Crystal	Symmetry	System	expt.	Functional	Atomic volume [Å³/atom]
cubic InIrZrMg	F-43m	-	-	vdW-DF	18.9
rhombohedral CsIO<sub>3</sub>	R3m	-	volume = 20.37 Å³/atom (296 K, diffraction)	DFT (LDA)	18.0
rhombohedral Sn<sub>3</sub>Cd<sub>5</sub>Se<sub>8</sub>	R-3m	+1.5% biaxial strain in the (0001) plane	-	DFT-HSE06	24.9
hexagonal WTiCAs	P-6m2	-	-	PET-OMat-S (machine-learned potential)	13.3
tetragonal AlNi<sub>2</sub>Ge	P4/mmm	-	-	DFT-HSE06	11.9
tetragonal Zr<sub>2</sub>ScMgC	P4/mmm	-	-	DFT (LDA)	18.5
rhombohedral PbBrI	R-3m	-	-	rVV10	39.1
orthorhombic HfSc<sub>2</sub>O<sub>2</sub>	Immm	-	-	MACE-MPA-0 (machine-learned potential)	13.8